Crystal	Method	Computed band gap [eV]	experiment
baddeleyite (zirconium oxide)	DFT-PBEsol	3.58	band gap 5.5 eV